Simulation summary

LuSc3C3 (Cc) was studied in HSE06 hybrid DFT, where its calculated minimum direct energy gap equals 1.032 eV and its hole effective mass mh* harmonically averaged over directions equals 0.200 m_e.
CsYHgSe3 (Cmcm) (+1.5% uniaxial strain along [010], other dimensions held) was studied in vdW-DF-C09, where its hole effective mass mh* harmonically averaged over directions equals 0.438 m_e.
Within DFT (PBEsol), Na2CoSe2 (Ibam) (parallel magnetic moments) is found to have a lattice constant a of 6.387 Å, a length of lattice vector b of 11.89 Å, a c of 5.720 Å, a density ρ of 4.018 g/cc and a mean NN distance of 2.594 Å.
RbCdInI4Br2 (C2) (under biaxial strain of +0.75% in the (001) plane) was studied in HSE06 hybrid DFT, where its calculated minimum direct energy gap equals 3.042 eV, its strain energy equals 0.357 meV per atom and its half-trace of the in-plane stress tensor (compression negative) equals 0.195 GPa.
FePtNi2 (P4/mmm) was studied in DFT (PBEsol) (remark: doubtful), where its average electron speed at the Fermi level equals 2.815 10⁵ m/s.
Within rev-vdW-DF2, AuCu3-type YSn3 is found to have a volume per atom of 26.9 Å3/atom.
Within HSE06 hybrid DFT, GaPO4 (P6222) is found to have a density ρ of 3.027 g/cc, a mean NN distance of 1.566 Å, a lattice constant a of 5.213 Å, a c of 11.52 Å and an average distance from the Ga site to its 4 nearest neighbors of 1.803 Å. When GaPO4 (trigonal, P3121) is measured, the density is 3.567 g/cm³.
Within r2SCAN meta-GGA, BaCaCu8P4 (C2/m) (under biaxial strain of +1.5% in the (100) plane) is found to have a lattice constant a of 7.819 Å, a length of lattice vector b of 8.113 Å, a c of 7.659 Å, a density ρ of 5.747 g/cc, a mean NN distance of 2.427 Å and a shortest Ba–X distance (X in the first shell) of 3.295 Å.
Within r2SCAN meta-GGA, Cd3Zn3S2Te4 (Pm) is found to have a volume per atom of 28.4 Å3/atom.
ZnY2SiN4 (I-42m) (using the ZnY2GeN4 cell parameters) was studied in DFT (PBEsol), where its G_VRH equals 30.47 GPa, its Young's modulus E in the Hill approximation equals 83.59 GPa, its elastic tensor component C11 equals 145.2 GPa, its elastic tensor component C12 equals 85.82 GPa and its elastic tensor component C13 equals 90.97 GPa.
La2Mo4O15 (P21/c) (under biaxial strain of +1% in the (001) plane) was studied in r2SCAN meta-GGA, where its lattice constant a equals 9.164 Å, its length of lattice vector b equals 12.94 Å, its c equals 13.97 Å, its density ρ equals 4.776 g/cc, its mean NN distance equals 1.820 Å and its shortest Mo–X distance (X in the first shell) equals 1.712 Å. Measurements on La2Mo4O15 (P21/c) find a = 9.036 Å (X-ray and neutron powder diffraction, on the paper's own axes).
Na2ScRuO6 (P4/mmm) (P4/mmm ordering, 67% unlike pairs) was studied in HSE06 hybrid DFT, where its maximum site-projected spin moment equals 0.621 Bohr magnetons.
Na2Al2As3 (P21/c) (under biaxial strain of -2.4% in the (010) plane) was studied in vdW-DF2, where its calculated minimum direct energy gap equals 1.314 eV.
Within EAM (force field), WCu3 (Immm) is found to have a volume per atom of 13.3 Å3/atom.
GaAl2P3 (Cc) (+1% [100] uniaxial strain) was studied in EV93, where its hole effective mass mh* harmonically averaged over directions equals 0.356 m_e.
Na2TiF6 (P-31m) was studied in DD-PBE0, where its calculated minimum direct energy gap equals 10.37 eV.
Within r2SCAN meta-GGA, CrAgNi2 (F222) is found to have a N(E) within ~0.4 eV of EF of 0.907 states/eV per atom and a maximum site-projected spin moment of 3.377 Bohr magnetons.
SnGe2SiSe8 (P-4) was studied in HSE06 hybrid DFT, where its volume per atom equals 29.2 Å3/atom.
Within PET-OMat-S+D3(BJ) (machine-learned potential), Na5NpO6 (C2/m) is found to have a volume per atom of 12.7 Å3/atom. In the lab, it shows a volume of 13.07 Å³/atom (298 K, diffraction).
In3Al2Ga2Sb2As5 (Cm) was studied in r2SCAN meta-GGA, where its density ρ equals 5.118 g/cc, its mean NN distance equals 2.542 Å, its lattice constant a equals 18.46 Å, its length of lattice vector b equals 4.226 Å, its c equals 10.38 Å and its angle β between the conventional lattice vectors a and c equals 112.1 deg.
Within r2SCAN meta-GGA, Sc3UCo6Ge2 (P3m1) (+2% biaxial strain in the (0001) plane) is found to have a volume per atom of 14.3 Å3/atom.
Within DFT (PBEsol), NiCuAl3 (Imm2) is found to have a volume per atom of 13.1 Å3/atom.
RbHg2InTe4 (I222) was studied in DFT (PBEsol), where its shear sound speed (polycrystalline) equals 1.116 km/s and its Debye temperature (elastic) equals 111.2 K.
Ti2NiAl3 (R-3m) was studied in HSE06 hybrid DFT, where its elastic tensor component C33 equals 293.8 GPa, its elastic tensor component C44 equals 98.49 GPa, its Poisson's ratio (Voigt–Reuss–Hill average) equals 0.203, its polycrystalline longitudinal sound velocity equals 7.880 km/s, its shear sound speed (polycrystalline) equals 4.810 km/s and its Debye temperature (elastic) equals 646.1 K.